First-principles data

When YbAg2 intermetallic (I4/mmm) is calculated with DFT-r2SCAN, the lightness (L*) is 79, the a* is 8, the b* is 8 and the chroma C* is 12.

When Sr6AsP3 (P21/c) is calculated with r2SCAN+rVV10, the per-atom electron population of the occupied As(4s) states is 1.8, the occupied As 4s band centre relative to the VBM is -8.89 eV, the per-atom electron population of the occupied As(4p) states is 5.0, the occupied As 4p band centre relative to the VBM is -0.76 eV, the per-atom electron population of the occupied P(3p) states is 4.9 and the occupied P 3p band centre relative to the VBM is -0.75 eV.

When Rb3La2PuS6 (C2/m) is calculated with r2SCAN+rVV10, the electron mass in a direction 3° away from the perpendicular to the b–c plane is 20 m₀ and the electron effective mass along [010] is 38 m₀.

We ran r2SCAN+rVV10 on C9H7NS2 (P21/c) and found that its average volume per atom is 11.1 Å3/atom. Measurements on C9H7NS2 (P21/c) find a volume of 11.28 Å³/atom (295 K, diffraction).

We ran r2SCAN+rVV10 on RaPuS3 (radium plutonium sulfide) (Pnma) and found that its mean net atomic charge of Ra from Bader analysis is 1.57 e, its mean net atomic charge of Pu from Bader analysis is 1.95 e and its mean net atomic charge of S from Bader analysis is -1.17 e.

We ran r2SCAN shifted to the HSE06 gap with spin–orbit coupling on Sr2PbV2O8 (strontium lead vanadium oxide) (R3m) and found that its static refractive index n(0) is 2.12, its high-frequency dielectric constant ε∞ is 4.48, its 589 nm refractive index is 2.18, its birefringence in the long-wavelength limit is 0.030, its birefringence at 589 nm is 0.030 and its constringence is 23.

When La6PtS5 (lanthanum platinum sulfide) (C2/m) is calculated with r2SCAN+rVV10, the real part of the dielectric function at 633 nm is -3.1 and the imaginary relative permittivity (2nk) at 633 nm is 3.7.

We ran r2SCAN+rVV10 on PuHgInSb (Pmmm) and found that its computed electronic band gap is 0.00 eV.

We ran r2SCAN+U on Sr2ScMoO6 (strontium scandium molybdenum oxide) (P2_1/c) and found that its magnetic moment is 0.10 Bohr magnetons per atom.

We ran DFT-r2SCAN on 4H-ZnS and found that its hole eff. mass (ab plane) is 1.0 m₀ and its c-axis hole effective mass is 1.3 m₀. Measurements on ZnS (wurtzite, P63mc) find a hole mass of 1.4 m_e (along c). Measurements on ZnS (α, P63mc) find a hole mass of 0.5 m_e (in the basal plane).

We ran DFT-r2SCAN on V6AuGa intermetallic (Pm-3) and found that its d ln μ/d ln V of the magnetic moment μ is 3.60 and its modulus of hydrostatic compression is 147 GPa.

We ran DFT-r2SCAN on Th3SnC (thorium tin carbide) (Cmcm) and found that its average volume per atom is 26.3 Å3/atom.

When In4BiTe2 (indium bismuth telluride) (I4_1/amd) is calculated with r2SCAN+rVV10, the mean net atomic charge of In from Bader analysis is 0.45 e, the mean net atomic charge of Bi from Bader analysis is -0.33 e and the mean net atomic charge of Te from Bader analysis is -0.73 e.

We ran DFT-r2SCAN on La3Pd12Ga intermetallic (P4/mmm) and found that its per-atom electron population of the occupied Ga(4s) states is 1.3, its gallium 4s band centre (filled states only, Fermi level at zero) is -6.25 eV, its per-atom electron population of the occupied Ga(4p) states is 1.8 and its gallium 4p band centre (filled states only, Fermi level at zero) is -3.92 eV.

When Nb4Zn5 intermetallic (I4/mmm) is calculated with DFT-r2SCAN, the smallest zinc–zinc separation d_min is 2.72 Å and the closest Nb–Zn contact distance is 2.74 Å.

When Y2NiIr intermetallic (P2_1/m) is calculated with DFT-r2SCAN, the unscreened Drude plasma frequency ħω_p is 3.47 eV, the minimum unscreened plasma energy over polarizations is 2.77 eV, the lowest volume plasmon energy Ep is 13.38 eV, the negative of the ratio of the real to the imaginary part of the permittivity at 633 nm is 0.10, the solar absorptance at zero transmittance is 42 % and the visible light transmittance of a 10 nm film is 20 %.

We ran r2SCAN+rVV10 on Sr4N2Br (R-3m) and found that its mean Bader atomic volume of strontium is 26.2 Å3, its mean Bader atomic volume of nitrogen is 22.7 Å3 and its mean Bader atomic volume of bromine is 35.2 Å3.

When In2SiS3 (P-1) is calculated with r2SCAN+rVV10, the second-order elastic constant C11 is 37.8 GPa, the second-order elastic constant C12 is 6.6 GPa, the second-order elastic constant C13 is 10.1 GPa, the second-order elastic constant C22 is 39.1 GPa, the second-order elastic constant C23 is 8.8 GPa and the second-order elastic constant C33 is 43.2 GPa.

We ran DFT-HSE06 on SrLaAgSn intermetallic (F-43m) and found that its computed Eg^SOC is 0.00 eV.

We ran r2SCAN+rVV10 on Rb2K2CdSb2 (rubidium potassium cadmium antimonide) (R-3m) and found that its E above hull is 22 meV per atom, its cohesive energy Ec is 2.01 eV/atom, its D_calc is 3.08 g/cc and its DFT+SOC formation energy is -0.523 eV/atom.

We ran r2SCAN shifted to the HSE06 gap on AlB12C2 (Cm) and found that its static refractive index n(0) is 3.68, its high-frequency dielectric constant ε∞ is 13.5, its 589 nm refractive index is 2.46, its birefringence in the long-wavelength limit is 0.195, its birefringence at 589 nm is 0.707 and its direct optical absorption onset E_onset at 1 μm⁻¹ is 1.07 eV.

When Hf4Rh2In5 intermetallic (P2/m) is calculated with DFT-r2SCAN, the free-carrier plasma frequency is 3.43 eV, the root-mean-square Fermi velocity is 4.96 ×10⁵ m/s, the interconnect figure of merit ρλ is 22.4 ×10⁻¹⁶ Ω m², the lowest Drude plasma frequency is 2.15 eV, the max. plasma freq. is 4.47 eV and the best-axis ρλ is 13.7 ×10⁻¹⁶ Ω m².

When Ca2CdP2 (calcium cadmium phosphide) (Cmc2_1) is calculated with DFT-HSE06, the computed electronic band gap is 2.01 eV. Experiment gives it an optical gap of 1.98 eV (at an unstated temperature, by optical measurements).

We ran DFT-r2SCAN on Ir2InSi2 (iridium indium silicide) (I4/mmm) and found that its λ_dip (reflectance) is 580 nm and its R_min at the reflectivity dip is 41 %.